Compound & Symmetry & expt. & Functional & Result \\
\hline
Y3Al & Immm, no. 71 & - & r²SCAN & optical absorption per unit volume of a small spherical particle in water between 400 and 700 nm 17 μm²/μm³; optical absorption per unit volume of a small spherical particle in water between 700 and 1350 nm 6.4 μm²/μm³ \\
FeVMoO7 & P-1 & ordered moment = 4 μB (for Fe, at 4 K, by neutron diffraction) & r2SCAN+U & max. atomic-sphere spin moment ms 4.01 μB \\
CrFeNi2 & P4/mmm & - & r²SCAN & Vzz(Ni) -0.73 ×10²¹ V/m²; EFG asymmetry parameter η at the Ni site 0.16; magnitude of the Ni quadrupole coupling constant 2.86 MHz; highest ν_NQR(Ni) 1.44 MHz \\
Y2PdAu & Amm2, no. 38 & - & r²SCAN & CIELAB lightness L* 76; CIE 1976 a* coordinate -1; b* value 5; C* value in CIELAB color space 5 \\